Computed values

When BeCu2SiS4 (I-42m) is calculated with r²SCAN+D4 (remark: without LO-TO splitting), the top zone-centre optical mode is 577 1/cm.
We ran PET-OMAD-S (machine-learned potential) on Ba2SrCu3O6 (C2/m) (+0.8% biaxial strain parallel to (100)) (remark: without LO-TO splitting) and found that its top zone-centre optical mode is 436 1/cm.
We ran PET-MAD-S 1.6+D3(BJ) (machine-learned potential) on ZnMoN2 (P63/mmc) (-0.75% biaxial strain in the (10-10) plane) (remark: without LO-TO splitting) and found that its top zone-centre optical mode is 760 1/cm.
When Hf2TiPt9 (P-3m1) (-0.75% biaxial strain parallel to (0001)) is calculated with DFT (r2SCAN) (remark: without LO-TO splitting), the top zone-centre optical mode is 199 1/cm.
We ran DFT (r2SCAN) on La2AgIn3 (P3m1) (under an applied pressure of 3 GPa) (remark: without LO-TO splitting) and found that its top zone-centre optical mode is 164 1/cm.
We ran hybrid DFT (HSE06) on Zn2GeTe4 (I-42m) (-0.75% uniaxial strain parallel to [100]) (remark: without LO-TO splitting) and found that its top zone-centre optical mode is 233 1/cm.
We ran MACE-MPA-0 (machine-learned potential) on Ti4TaAg3Al2 (P4mm) (remark: without LO-TO splitting) and found that its top zone-centre optical mode is 316 1/cm.
When WRu3 (P6_3/mmc) (constrained to the TaRu3 lattice) is calculated with DFT (r2SCAN) (remark: without LO-TO splitting), the top zone-centre optical mode is 224 1/cm.
We ran MACE-MPA-0 (machine-learned potential) on MgLaPdSi2 (I-4m2) (remark: without LO-TO splitting) and found that its top zone-centre optical mode is 399 1/cm.
When Sc2ZrGa (Pmm2) is calculated with DFT (PBEsol) (remark: without LO-TO splitting), the top zone-centre optical mode is 244 1/cm.
When Nb6RuSn (Pm-3) is calculated with DFT (PBEsol) (remark: without LO-TO splitting), the top zone-centre optical mode is 257 1/cm.
When ThSeF2 (Pmmn) is calculated with hybrid DFT (HSE06) (remark: without LO-TO splitting), the top zone-centre optical mode is 399 1/cm.
As measured, CuS (hexagonal covellite, P63/mmc) has a highest zone-centre phonon of 474.6 cm⁻¹ (powder, nanostructure, Raman spectroscopy). We ran r²SCAN+D3(BJ) on CuS (Pmmn) (remark: without LO-TO splitting) and found that its top zone-centre optical mode is 302 1/cm.
When K2AlTlTe4 (I-42m) is calculated with hybrid DFT (HSE06) (remark: without LO-TO splitting), the top zone-centre optical mode is 301 1/cm.
We ran hybrid DFT (HSE06) on Sc3MgIn2 (P4/mmm) (remark: without LO-TO splitting) and found that its top zone-centre optical mode is 269 1/cm.
When GaB4N4P (R3m) is calculated with PET-MAD-S 1.6 (machine-learned potential) (remark: without LO-TO splitting), the top zone-centre optical mode is 1158 1/cm.